DFT results

Q: What does DFT (PBEsol) give for ordered Mg0.5Zn0.5Te in R3m?
A: The volume is 30.6 Å³/atom.

Q: What does DFT (PBE) give for Sn2GePb5 in Pmm2 (+3% biaxial strain in the (001) plane)?
A: The calculated band gap is 0.00 eV.

Q: What does DFT (PBE) give for cubic BaZrO3 in Pm-3m (+2% biaxial strain in the (111) plane, other dimensions held) (remark: without LO-TO splitting)?
A: The top optical phonon is 435 cm-1.
As measured, unstrained BaZrO3 (cubic perovskite, Pm-3m) has a highest zone-centre phonon of 516 cm⁻¹ (single crystal, infrared reflectivity with Kramers-Kronig analysis).

Q: What does DFT (r2SCAN) give for potassium lutetium silver iodide (K2LuAgI6) in Fm-3m?
A: The mean electron mass is 0.27 m_e.

Task: estimate the DFT (PBEsol) result for Li3Fe3TeO8 in R-3m (uniaxial strain ∥ [0001]: -0.8%).
Answer: volume 10.2 Å³/atom

Task: estimate the DFT (PBE) result for vanadium cobalt boride (VCoB2) in I-4m2 (P = 2.5 GPa).
Answer: density of states within about 0.2 eV of the Fermi level 0.488 states/eV per atom

Q: What does PBE+D3(BJ) give for ordered W0.5Mo0.5S2 in P-6m2 (P = 4 GPa)?
A: The calculated band gap is 0.58 eV.
In experiments on W0.5Mo0.5S2 (alloy, P63/mmc) at ambient pressure, the band gap is 1.4 eV (photoluminescence at ambient conditions).

Task: estimate the MACE-MPA-0 (machine-learned potential) result for titanium gold copper silicide (Ti2AuCuSi4) in P-4m2.
Answer: volume 14.5 Å³/atom